* NbMoV₂O₈ in Pmmm, (001)-plane biaxial strain: +1.6%, cell clamped out of plane: DFT (PBE) calculated E_gap 0.00 eV
* Li₂ZrTeO₆ in R3: GW (G₀W₀@PBEsol) calculated E_gap 4.87 eV [expt.: band gap = 4.06 eV]
* chromium silicon telluride (CrSiTe₃), freestanding sheet, under an in-plane biaxial strain of +2%: DFT (PBE) calculated E_gap 0.76 eV
* Ni₄Cu₃Sn₇ in P3m1: DFT (PBE) calculated E_gap 0.00 eV
* Ta₃Nb₂C₅ in R-3m, (0001)-plane biaxial strain: +1%, cell clamped out of plane: DFT (PBE) calculated E_gap 0.00 eV
* Co2Pt2PdNi in C2/m, +1% biaxial strain in the (001) plane, other dimensions held: WC calculated E_gap 0.00 eV
* tin dioxide (SnO₂) in Cc: HSE06@PBE calculated E_gap 3.69 eV [expt.: SnO2 (rutile, P42/mnm): band gap = 3.7 eV (0 K)]
* SiGe in Cm, using the SiSn cell parameters: DFT (PBE) calculated E_gap 0.00 eV [expt.: Si0.5Ge0.5 (alloy, amorphous): optical gap = 1.45 eV (film, hydrogenated a-Si,Ge:H, about 50 at.% Ge, glow discharge, Tauc plot)]
* CuPt-ordered InGaP₂ in R3m, [0001] axis strained uniaxially by +1%: GLLB-SC calculated E_gap 1.44 eV [expt.: unstrained Ga0.5In0.5P (CuPt-ordered, R3m): band gap = 1.85 eV (298 K, ordered alloy, smallest gap observed)]
* La₂Cl₃I₃ in Amm2: HSEsol calculated E_gap 2.71 eV
* thallium bismuth sulfide (TlBiS₂) in R-3m: r²SCANh calculated E_gap 1.10 eV [expt.: band gap = 0.4 eV]
* GaAlAsSb in Pmm2, under biaxial strain of -1% in the (001) plane: HSE06@PBE calculated E_gap 0.65 eV
* MgCd₃S₂Se₂ in Amm2: revPBE+D3(BJ) calculated E_gap 1.32 eV
* SnSi₃ in P-4m2, [110] axis strained uniaxially by +0.75%: HSE06@PBE calculated E_gap 0.75 eV
* Sn₂GeSiO₈ in Imm2: HSE06@PBE calculated E_gap 3.60 eV
* CoAgAs₄ in P2₁/c: vdW-DF-cx calculated E_gap 0.00 eV
* ZnCd₂SSe₂ in Imm2: PBE0@PBE calculated E_gap 2.22 eV
* SbGaSe₂Te in Cm, under biaxial strain of -1% in the (100) plane: PBE+D3 calculated E_gap 0.00 eV
* Pb₇S₄Se₃ in R-3m, R-3m ordering, 14% unlike pairs: DFT (PBEsol) calculated E_gap 0.16 eV
* TaNb₃O₈ in Pmmm: WC calculated E_gap 0.00 eV
* wurtzite cadmium telluride: HSE06@PBE calculated E_gap 1.50 eV [expt.: CdTe (wurtzite, P63mc): band gap = 1.53 eV (nanostructure, micro-photoluminescence)]
* CaGaSnH in P3m1: PW91 calculated E_gap 0.21 eV
* WMoSe3Te in P3m1, +1.6% biaxial strain in the (0001) plane, other dimensions held: HSE06@PBE calculated E_gap 1.04 eV
* cubic sodium selenoantimonate in I-43m: DFT (PBEsol) calculated E_gap 0.92 eV
* lanthanum yttrium oxide (LaYO₃) in P3m1: HSE06 hybrid DFT calculated E_gap 5.63 eV
* Pt2AgCu3 in Pm: DFT-LDA calculated E_gap 0.00 eV
* Mg₂CdZnSe₄ in P4/mmm: HSE03 calculated E_gap 0.00 eV
* Ta₂NbCo₉ in P4/mmm, [110] axis strained uniaxially by +1.5%: DFT-LDA calculated E_gap 0.00 eV
* LiHgP in F-43m, under biaxial strain of +3% in the (111) plane: HSE06 hybrid DFT (remark: doubtful: the gap is so narrow that the bands may be crossed or inverted) calculated E_gap 0.14 eV
* Mg₃S₂Se in I-4m2: r²SCAN+D3(BJ) calculated E_gap 3.67 eV
* MnZnS2 in Cm: DFT (PBE) calculated E_gap 1.26 eV
* W₂Se₃Te in P-3m1, P-3m1 ordering, 5% unlike pairs: GLLB-SC calculated E_gap 0.96 eV